Q: What does MACE-MPA-0 (machine-learned potential) give for Ti₃N (P6₃22)?
A: The bulk modulus B is 137 GPa.

Q: What does rev-vdW-DF2 give for 2H-WSSe?
A: The bulk modulus B is 50 GPa.

When SnSe (GeS-type orthorhombic (Phase I), Pnma) is measured, the bulk modulus is 39.8 GPa (powder, 300 K, EOS fit to synchrotron XRD P-V data).
Task: estimate the r2SCAN+rVV10 result for tin monoselenide (R3̄m).
Answer: bulk modulus B 28 GPa

Q: What does HSE06 give for CsCaP (P4/nmm)?
A: The bulk modulus B is 23 GPa.